When AgCuAl2 (I4/mmm) (on the lattice of AgCuZn2) is calculated with HSE06, the theoretical bandgap is 0.00 eV. When epsilon-InSe (+1.6% uniaxial strain along [0001]) is calculated with rVV10, the theoretical bandgap is 0.00 eV. Experiment gives unstrained InSe (P-6m2) a band gap of 1.31 eV (4 K, near-band-edge photoluminescence peak). We ran PBEsol on Al2ILiS3 (Cm) and found that its theoretical bandgap is 2.08 eV. We ran r²SCAN+rVV10 on ZrNiCuSi2 (I-4m2) and found that its theoretical bandgap is 0.00 eV. When ordered Hf0.5Ti0.5O2 (I-4m2) is calculated with r²SCANh+SOC, the theoretical bandgap is 3.47 eV. When Hf0.5Ti0.5O2 (orthorhombic, Pbcn) is measured, the optical gap is 3.42 eV (film, as deposited, indirect allowed transition, XPS Hf:Ti 0.48:0.52, optical absorption). When PbTi2O5 (Pmmn) (at 3 GPa) is calculated with HSE06, the theoretical bandgap is 3.25 eV. We ran TM on AgCd2Zr (P4/mmm) and found that its theoretical bandgap is 0.00 eV. When InSnS3 (P-31m) (on the lattice of InGeS3) is calculated with HSE06+D3(BJ), the theoretical bandgap is 1.09 eV. When ScInN2 (R-3m) is calculated with r2SCAN, the theoretical bandgap is 2.26 eV. We ran HSEsol on W2N (P63/mmc) and found that its theoretical bandgap is 0.00 eV. We ran HSE06 on HfPdZn4 (P4/mmm) and found that its theoretical bandgap is 0.00 eV. We ran HSE06 on InNaS2 (R-3m) and found that its theoretical bandgap is 2.82 eV. Measurements on InNaS2 (R-3m) find a band gap of 2.3 eV. We ran HSE06 on ordered Mg0.4Cd0.4Zn0.2S (Cm) and found that its theoretical bandgap is 3.06 eV. We ran PBEsol+SOC on Cu4MnSe4 (I-42m) (at 16 GPa) and found that its theoretical bandgap is 0.00 eV. When ordered PbSe0.5Te0.5 (C2/m) is calculated with GAM, the theoretical bandgap is 0.85 eV. Experiment gives PbSe0.5Te0.5 (alloy, Fm-3m) a band gap of 0.3 eV (300 K, optical gap). When ordered Ba2Sb0.5As0.5 (P4/mmm) (on the lattice of Sr4SbAs) is calculated with HSE12, the theoretical bandgap is 0.00 eV.